First-principles data

| Formula | Symmetry | Method | Estimated energy of Ce³⁺'s lowest 4f-5d absorption [eV] |
|---|---|---|---|
| CaSrBaH$_4$Cl$_2$ | I4mm | r2SCAN+U ΔSCF, scaled to measurement | 2.02 |
| AcCa$_2$PI$_4$ | P3m1 | r2SCAN+U ΔSCF, scaled to measurement | 2.43 |
| Ca$_2$Sr$_2$Ba$_2$CsH$_5$S$_4$ | I4/mmm | PBEsol ΔSCF, scaled to measurement | 2.26 |
| Ba2HfO4 | I4/mmm | r2SCAN+U ΔSCF, scaled to measurement | 3.56 |